DFT results

cubic quadruple perovskite SrMn7O12 / r²SCAN / V/N: 10.1 Å³/atom
CaYGa3O7 [Cmm2, No. 35] / r²SCAN / E_f: -2.65 eV/atom
Mg4Ti5MoO16 [P1, No. 1] / r²SCAN / V/N: 11.1 Å³/atom
VMo4Si3 [I4/mcm], (110) surface, slab: large / the study of adsorption in BEEF-vdW (on RPBE's structures) / standard deviation of the chlorine adsorption energy over the BEEF-vdW ensemble: 0.15 eV
MgHg2CdTe4 [I-42m] / the study of doping limits (r2SCAN, against HSE06's band edges) / n-type pinning energy below the CBM: -0.24 eV / VBM-referenced Fermi energy at the hole-doping limit: 0.05 eV
KLuMgSe3 [Cmcm, No. 63] / r2SCAN+U, at the ground state's structure / estimated depth of the Ce³⁺ 5d level below the conduction band edge: 0.59 eV
Magnéli phase W10O29 / r2SCAN+U / E_f: -2.18 eV/atom; vs measured: formation enthalpy = -16200 kJ/mol for W20O58 (monoclinic)
Ta3Pd [Pm-3n] / r²SCAN / incompressibility: 220 GPa
Y3HfGa12(001) surface [P4/mmm, No. 123] / r²SCAN / specific surface energy: 1.05 J m-2
Tl2ZnGeTe4 [I-42m, No. 121] / r2SCAN+rVV10 / V/N: 30.4 Å³/atom
Li2GeO3 [Cmc21], (100) surface / HSE06, as a correction to r2SCAN+rVV10 / HSE06 ionization potential: 7.36 eV / HSE06 electron affinity of the most stable surface: 1.67 eV
ZrFeSi [Pnma], (101) surface / RPBE / E_ads(H) from RPBE: -0.972 eV
AlIr2O6 [P321, No. 150] / r²SCAN / E_f: -1.51 eV/atom
Li3AuS2 [Ibam, No. 72] / r2SCAN+rVV10 / V/N: 16.8 Å³/atom; vs measured: volume = 17.04 Å³/atom (153 K, diffraction)
InAsSe3 [Cmc21], neutral Se vacancy / HSE06+D3 / total magnetic moment difference (cell with one vacancy minus perfect cell): 0.00 Bohr magnetons
In3Al5O12 [Ia-3d, No. 230] / the study of doping limits (r2SCAN, against HSE06's band edges) / n-type pinning energy below the CBM: -0.49 eV / VBM-referenced Fermi energy at the hole-doping limit: 1.20 eV / min(n-type doping limit below CBM, p-type doping limit above VBM): -0.49 eV
Ca3Au4In7 [C2/m] / r²SCAN / calculated Eg: 0.00 eV
Sr8Bi11TaO38 [P2] / r2SCANh / total magnetic moment per atom: 0.00 μB/atom
TiMoN2(101) surface [Pmmn, No. 59] / r²SCAN / specific surface energy: 2.46 J m-2
YWO4 [Cmmm] / r2SCAN+U / E_f: -2.91 eV/atom
orthorhombic VPO4(112) surface [Cmcm, No. 63] / r2SCAN+U+rVV10 / ionization potential: 6.34 eV
orthorhombic MnAl6, compare: mixture / GGA-PBEsol / volume calculated with the PBEsol functional: 15.01 Å³/atom / formation energy calculated with the PBEsol functional: -0.162 eV/atom / largest magnetic moment on any atom in GGA-PBEsol: 0.00 Bohr magnetons; vs measured: formation enthalpy = -86.65 kJ/mol
AcAs [Fm-3m, No. 225] / HSE / E_f: -1.72 eV/atom
VCu2 [P4/nmm, No. 129] / r²SCAN / bulk resistivity times mean free path, ρ0λ: 10.1 10⁻¹⁶ Ω m² / resistivity times electron mean free path along the axis where the product is smallest: 8.1 10⁻¹⁶ Ω m² / ρ0λ along the worst transport axis: 19.8 10⁻¹⁶ Ω m² / transport spin polarization (negative if minority spins dominate): 0.00 %
ScCo(110) surface [Pm-3m, No. 221] / the study of adsorption in BEEF-vdW (on RPBE's structures) / standard deviation of the oxygen adsorption energy over the BEEF-vdW ensemble: 0.30 eV / standard deviation of the nitrogen adsorption energy over the BEEF-vdW ensemble: 0.28 eV / BEEF-vdW ensemble uncertainty in the adsorption energy difference between N and O: 0.32 eV
Sc3Mg4Al [P4mm, No. 99] / r²SCAN / V/N: 21.9 Å³/atom
Zn3Al2S6 [C2, No. 5] / HSE / calculated direct gap Eg^dir: 3.96 eV
β-Pb3V2O8(100) surface / r²SCAN / ionization potential: 5.84 eV
BiScO4 [P2/c] / HSE06+D3 / total magnetic moment per atom: 0.00 μB/atom
CdAlAsSe [R3m, No. 160] / r2SCAN+rVV10 / V/N: 25.1 Å³/atom
Mg2Ag6Ga3 [P-1] / r²SCAN / total magnetic moment per atom: 0.00 μB/atom
4H-SnS2 / HSE06+D3 / calculated Eg: 2.00 eV; vs measured: band gap = 2.22 eV (4-layer polytype, optical absorption)